Computed values

GaInSSe(100) slab [Pmn2₁], 9.7 Å thick by HISS -> calculated minimum direct energy gap 2.094 eV
La₂WMoC₃ (lanthanum tungsten molybdenum carbide) [Cm], (010) surface plane, 5.1 Å thick by HSE06 -> density of states within about 0.2 eV of the Fermi energy 0.274 states/eV per atom
ScZrIn [I4mm] by MACE-MPA-0 (machine-learned potential) (remark: doubtful: it relaxed to a cell whose proportions differ from the given one's by over 8%) -> frequency of the lowest Γ-point optical mode (negative values denote imaginary frequencies) 103.3 cm^-1
Y₂Se₂Te [Immm] by r2SCAN -> volume per atom 32 A^3/atom
Zn₃SSe₂(100) slab [I4̄m2], 7.8 Å thick by HSE06 -> surface energy σ 0.4 J/m²
SrInB2O6 [R-3], neutral Sr vacancy, 40-atom cell, from the pure elements by PBEsol -> formation energy E_f 10.9 eV
BiS₂ (bismuth disulfide) [C2/m] by mBJ -> calculated max. energy gap near E_F 1.836 eV, calculated occupied-unoccupied gap 1.836 eV [observed: band gap 1.1 eV (monoclinic high-pressure phase, powder, UV-Vis-NIR spectroscopy)]
Ti-Ta-Nb-Ru compound Ti₃TaNb₂Ru₆ [P3̄m1], (101̄0) surface plane, 11.4 Å thick by PBEsol -> surface energy σ 2.6 J/m²
half-Heusler GaLiSi by r2SCAN -> calculated minimum direct energy gap 1.770 eV
CoTeBr [C2/m], neutral Co antisite on the Te site, 36-atom cell, μ_i = μ_i(pure element) by r2SCAN (remark: doubtful: it includes the strain energy of another functional's geometry) -> formation energy E_f 2.7 eV
LiI [Fm-3m], (110) surface, 4.2 Å film by sX-LDA (remark: doubtful: it includes the strain energy of another functional's geometry) -> surface energy σ 0.2 J/m²
Au-Zn-Al compound Au₅Zn₄Al [P4/mmm], (110) surface plane, 8.9 Å thick by HSE06 -> calculated E_g 0.0 eV